Calculated properties

UppASD on a fit to orders in HSE06 gives Fe2AuGaTe4 (I-42m) (remark: near the ordering temperature) a maximum magnon frequency ν_max (T = 300 K) of 8.8 THz.
In experiments on Cd2ZnSe3 (alloy, P63mc), the band gap is 1.99 eV (295 K, photoluminescence). HSE06+D3 predicts that orthorhombic Cd₂ZnSe₃ (Imm2) has a calculated E_g of 1.78 eV.
Measurements on ScCo2Sn (Fm-3m) find a saturation moment per atom of 0.255 μB (at 4.2 or 5 K). DFT (r2SCAN) gives Heusler ScCo₂Sn a total magnetic moment per atom of 0.00 μB per atom.
DFT (r2SCAN) gives Y2Co2SiC (Immm) a calculated E_g of 0.00 eV.
DFT (r2SCAN) predicts that the (0001) surface of Zr5CdPb3 (P63/mcm) has a surface energy γ of 1.40 J m-2.
DFT (r2SCAN) gives CeCoSi3 (I4mm) a highest magnetic moment on any atom of 0.65 Bohr magnetons, a saturation magnetic polarisation J_s of 0.00 T, a magnitude of the spin polarization at the Fermi level of 0.00 % and an energy gain of the FM state over the most stable alternative spin configuration of -9 meV per magnetic atom.
DFT (r2SCAN) predicts that CrB-type ScSi has a mean atomic volume of 18.1 Å³ per atom.
DFT (r2SCAN) gives orthorhombic Co₁₃Pt₃ (Amm2) a bulk modulus K of 227 GPa.
In experiments on SnO (P4/nmm), the band gap is 0.7 eV. r2SCAN+rVV10 predicts that alpha-SnO (P4/nmm) has a calculated E_g of 0.00 eV.
DFT (r2SCAN) predicts that orthorhombic PrCrB₄ (Pbam) (remark: 4f moments left out) has a highest magnetic moment on any atom of 1.88 Bohr magnetons, a saturation magnetic polarisation J_s of 0.00 T, a magnitude of the spin polarization at the Fermi level of 0.00 % and an energy gain of the FM state over the most stable alternative spin configuration of -270 meV per magnetic atom.
As measured, FePd (disordered fcc, Fm-3m) has a saturation moment per atom of 1.5 μB (298 K, atomically disordered). DFT (r2SCAN) predicts that L10 FePd (P4/mmm) has a total magnetic moment per atom of 1.75 μB per atom.
DFT (r2SCAN) gives the orthorhombic MnNi₅ (010) surface (Cmmm) a surface energy γ of 2.54 J m-2.
DFT-PBEsol predicts that SrNi2GeAs (I4mm) has a formation energy per atom of -0.64 eV per atom.
DFT (r2SCAN) gives rhombohedral MgTiN₂ (R-3m) a mean atomic volume of 9.8 Å³ per atom.
G0W0@HSE06 gives orthorhombic Ca₂Ta₂O₇ (Cmcm) a smallest direct quasiparticle gap from G0W0 on top of HSE06 of 5.41 eV and an E_g^dir − E_g (HSE06+G0W0) of 0.05 eV.
DFT (r2SCAN) gives monoclinic BaS₂ (C2/c) a bulk modulus K of 38 GPa.
DFT (r2SCAN) gives AgAsO2 (P21) a formation energy per atom of -0.87 eV per atom.
DFT-PBEsol gives tetragonal MnGa (I4₁/amd) a theoretical density of 7.80 g/cm3, a formation energy ΔE_cp relative to the most competing phases of 87 meV/atom and an electronic DOS g(E_F) of 0.44 per eV per atom.
hybrid DFT (HSE06) gives triclinic ordered Ge₀.₁₂₅Si₀.₈₇₅ (P1) a calculated E_g of 1.12 eV.
DFT (r2SCAN) gives the tetragonal Ag₂ZnSiTe₄ (100) surface (I-4) (remark: perhaps lowered by a distortion) a surface energy γ of 0.35 J m-2.
r2SCAN+rVV10 predicts that the monoclinic Sb₆O₁₃ (010) surface (Cm) has a surface energy γ of 0.92 J m-2.
DFT (r2SCAN) gives the (010) surface of ZrCuSn (Pnma) a surface energy γ of 1.53 J m-2.
DFT (r2SCAN) predicts that tetragonal Hf₄Fe₄Ge₇ (I4/mmm) has a formation energy per atom of -0.43 eV per atom.
r2SCAN+rVV10 gives tetragonal Cd₂SnSiP₄ (I-4) a mean atomic volume of 23.1 Å³ per atom.
Experimentally, NbTe2 (C2/m) has a volume of 26.20 Å³/atom (diffraction). r2SCAN+rVV10 predicts that 1T-NbTe₂ has a mean atomic volume of 27.3 Å³ per atom.
DFT (r2SCAN) predicts that orthorhombic PrAu₂Al (Pnma) has a theoretical density of 11.04 g/cm3, a formation energy ΔE_cp relative to the most competing phases of 54 meV/atom and an electronic DOS g(E_F) of 0.54 per eV per atom.
DFT-PBEsol gives the triclinic Fe₇Al₁₂ (101) surface (P-1) a vacuum work function of 4.21 eV.
DFT (r2SCAN) gives hexagonal Cr₄AlGeC₂ (P-6m2) a mean atomic volume of 11.3 Å³ per atom.
DFT (r2SCAN) predicts that the tetragonal Mn₃Ga₂Al₂ (001) surface (I4/mmm) has a vacuum work function of 4.53 eV.
hybrid DFT (HSE06) gives monoclinic K₂CN₂ (C2/m) a calculated E_g of 4.74 eV.
DFT (r2SCAN) predicts that the tetragonal Zr₂Ir (310) surface (I4/mcm) has a surface energy γ of 1.94 J m-2.
DFT (r2SCAN) gives hexagonal SrGaAsO (P6₃mc) a total magnetic moment per atom of 0.00 μB per atom.